crystal & symmetry & system & experimental value & functional & remark & result \\
\hline
stannous oxide & Pmn2_1, no. 31 & +1% uniaxial strain along [001], other dimensions held & - & PBE+D3(BJ) & without LO-TO splitting & highest phonon wavenumber at q = 0 (without LO–TO splitting) 467 cm-1 \\
PbCdSeTe & R3m, no. 160 & - & - & HSE06@PBE & - & calculated E_g^dir 1.382 eV \\
cubic perovskite cesium lead tribromide & - & at 3 GPa & - & GW (G0W0@PBE) & - & calculated bandgap energy 1.85 eV \\
SnGe4SeTe4 & R3m, no. 160 & +2.4% biaxial strain in the (0001) plane, other dimensions held & - & rVV10 & - & strain energy E_s 10.23 meV atom⁻¹; average in-plane stress (tensile positive) 2.195 GPa \\
rutile stannic oxide & - & +2% biaxial strain in the (001) plane & unstrained SnO2 (P42/mnm): volume = 11.97 Å³/atom (diffraction) & PBEsol & - & volume per atom 12.9 Å³ per atom \\
Ba2TiSnO6 & Amm2 & +0.8% uniaxial strain along [001] & - & PBEsol & doubtful & harmonic mean of the directional hole effective masses 1.082 mₑ \\
FeCoB2 & Pmn21 & - & - & PBEsol & - & longest B bond length in the first coordination shell 1.812 Å \\
CoCuGe2 & Pmn21 & +1% biaxial strain in the (100) plane & - & PBEsol & - & cell parameter a 3.430 Å; cell length b 5.390 Å; unit-cell edge length c 5.866 Å; ρ 8.200 g/cm^3; average distance from each atom to its closest neighbor 2.347 Å; minimum first-shell coordination distance d_min of Ge 2.330 Å \\
TiWTaC3 & P3m1, no. 156 & - & - & PBEsol & - & E_form -0.53 eV per atom \\
fcc ruthenium metal & - & - & Ru (P63/mmc): volume = 13.55 Å³/atom (diffraction) & LDA & - & volume per atom 13.1 Å³ per atom \\
Zr5Al2C3 & R-3m, no. 166 & -2.4% uniaxial strain along [0001], other dimensions held & - & PBEsol & - & average distance from each atom to its closest neighbor 2.406 Å; minimum first-shell coordination distance d_min of C 2.234 Å; longest C bond length in the first coordination shell 2.356 Å \\
Pt3TeSe5 & P3m1, no. 156 & +2.4% biaxial strain in the (0001) plane & - & TPSS & doubtful & near-Fermi-level density of states (DOS, window half-width ≈ 0.2 eV) 0.351 states/eV per atom \\
Sc3NO3 & R-3m, no. 166 & - & - & MACE-MPA-0 (machine-learned potential) & without LO-TO splitting & highest phonon wavenumber at q = 0 (without LO–TO splitting) 652 cm-1 \\
ScSb3Se3Te3 & R3m, no. 160 & - & - & PBE+D3(BJ) & - & calculated E_g^dir 0.313 eV \\
half-Heusler HfCoBi & - & - & - & PET-OMat-S (machine-learned potential) & - & isotropic aggregate V_P 4.110 km/s; transverse acoustic velocity v_T in polycrystalline form 2.346 km/s; Debye temperature derived from elastic moduli 286.8 K \\
AgFeGa4Se8 & C2 & +2.25% shear strain between [010] and [100] & - & PBE & - & average distance from each atom to its closest neighbor 2.436 Å; minimum first-shell coordination distance d_min of Ag 2.633 Å; longest Ag bond length in the first coordination shell 2.642 Å \\